Calculated properties

formula & symmetry & case & measured & method & remark & result \\
\hline
TiVAl4 & I41md & - & - & r²SCAN & - & ΔH$_f$ -0.4 eV/atom \\
GeSi$_2$N$_4$ & R-3 & - & - & r²SCAN+rVV10 & - & net spin moment 0.0 μB per atom \\
BiNi$_2$TiO$_6$ & R-3 & - & - & r²SCAN+U+rVV10 & - & site magnetic moment (max.) 1.70 μ_B; J$_s$ 0.00 T; energy change from FM to the most stable non-FM ordering -25 meV per magnetic atom \\
La$_4$Y$_2$O$_9$ & C2/m & - & - & r²SCAN & - & compression modulus 136 GPa \\
MgMoF8 & P-421m & - & - & r²SCAN+rVV10 & - & calculated band gap E$_g$ 0.7 eV \\
(031)-oriented Na$_4$CdO$_3$ surface & Imm2 & - & - & r²SCAN+rVV10 & - & surface formation energy 0.6 J/m^2 \\
Fe$_7$CoB$_{16}$ & Pm & - & - & r²SCAN & the magnetic order is undecided & net spin moment 0.0 μB per atom \\
Sc2MgFeRh2 & P-3m1 & - & - & r²SCAN & - & net spin moment 0.0 μB per atom \\
K$_2$Na$_4$Co$_2$O$_5$ & P4$_2$/mnm & - & volume = 15.95 Å³/atom (diffraction) & r²SCAN+U & - & V/N 16 A^3/atom \\
YPdRuO$_5$ & Pbam & - & - & HSE & - & ΔH$_f$ -1.7 eV/atom \\
ZnGeSiO5 & C2/c & - & - & r²SCAN & - & calculated minimum direct band gap 3.73 eV \\
AlTiS$_3$ & P-1 & - & - & r²SCAN+rVV10 & - & mass density 2.94 g cm⁻³; ΔE vs. competing phases 89 meV per atom; cohesive energy E$_c$ 4.95 eV/atom; density of states at the Fermi energy 0.13 per eV per atom \\
Y$_2$ScNi$_2$Bi$_5$ & R-3m & - & - & r²SCAN+rVV10 & - & mass density 8.97 g cm⁻³; ΔE vs. competing phases 141 meV per atom; cohesive energy E$_c$ 4.08 eV/atom; density of states at the Fermi energy 0.17 per eV per atom \\
K$_3$Al$_2$Bi$_3$ & Cmcm & - & - & the learned potential PET-MAD, at its own relaxed structure and not DFT's & - & volume V after geometry optimisation with a machine-learned force field 34.68 A^3/atom; MLIP formation energy (MLIP-relaxed structures) -0.371 eV/atom; MLIP energy above competing phases (MLIP-relaxed structures) 42 meV per atom \\
NaGaSe2 & I4/mcm & - & - & r²SCAN+rVV10 & - & shear modulus μ 17 GPa; Young's modulus E 43 GPa \\
Mn4Ge & I4/m & - & - & r²SCAN & - & compression modulus 85 GPa \\
RbCaVO$_4$ & P2$_1$/m & - & - & r²SCAN & - & V/N 17 A^3/atom \\
Ti$_5$As$_2$ & P2$_1$/m & - & - & r²SCAN+rVV10 & - & ΔH$_f$ -0.8 eV/atom \\
Ti$_3$VN$_4$ & P6$_3$/mmc & no spin & - & r²SCAN & - & shear modulus μ 170 GPa; Young's modulus E 429 GPa \\
Mg$_2$ZrO$_4$ & R-3m & - & - & r²SCAN & - & net spin moment 0.0 μB per atom \\
CaMnAl2O6 & C2/m & - & - & r²SCAN+U & - & mass density 3.58 g cm⁻³; ΔE vs. competing phases 12 meV per atom \\
Ca4P2Te & Pnma & - & - & r²SCAN & - & ΔH$_f$ -1.5 eV/atom \\
NbCr$_2$C$_2$ & Cmcm & - & - & r²SCAN & - & V/N 11 A^3/atom \\
CsRbKAuPb$_3$Sn & Pmn2$_1$ & - & - & r²SCAN+rVV10 & - & mass density 6.35 g cm⁻³; ΔE vs. competing phases -3 meV per atom; cohesive energy E$_c$ 2.75 eV/atom \\